Computed values

compound & symmetry & case & method & remark & highest zone-center phonon [cm⁻¹] & lab value \\
\hline
AcCsSeTe & R3m & -2.4% uniaxial strain along [0001], other dimensions held & PET-OMat-S (machine-learned potential) & without LO-TO splitting & 125 & - \\
CaMgAl & P-62m & - & DFT (PBEsol) & without LO-TO splitting & 270 & - \\
Sn3PO4F3 & R3 & - & r2SCAN meta-GGA & without LO-TO splitting & 1047 & highest zone-centre phonon 1058 cm⁻¹ (powder, FTIR absorption in KBr) \\
ordered Cs1.5Rb0.5Te & P-4m2 & - & HSE06 hybrid DFT & without LO-TO splitting & 77 & - \\
ZnMgCdSSe2 & Cc & +0.75% uniaxial strain along [010] & r2SCAN meta-GGA & without LO-TO splitting & 337 & - \\
Ga2In5Sb3As4 & R3m & -3.6% uniaxial strain along [0001], other dimensions held & DFT (PBEsol) & without LO-TO splitting & 254 & - \\
NaCl-type RaS & - & - & r2SCAN meta-GGA & without LO-TO splitting & 133 & - \\
3R-MoS2 & R3m & +3% uniaxial strain along [11-20], other dimensions held & rev-vdW-DF2 & without LO-TO splitting & 449 & unstrained MoS2 (P63/mmc): highest zone-centre phonon 470 cm⁻¹ (300 K, infrared reflectivity) \\
Cd5STe4 & R3m & +1.6% uniaxial strain along [1-100] & DFT (PBEsol) & without LO-TO splitting & 265 & - \\
GaZn2NaO4 & I-42m & - & DFT (PBEsol) & without LO-TO splitting & 631 & - \\
CuLuSSe & P3m1 & - & r2SCAN meta-GGA & without LO-TO splitting & 325 & - \\
NO2 & P-1 & at 4 GPa & SevenNet-l3i5+D3(BJ) (machine-learned potential) & without LO-TO splitting & 1863 & NO2 (Im-3) at ambient pressure: highest zone-centre phonon 1724 cm⁻¹ (Raman) \\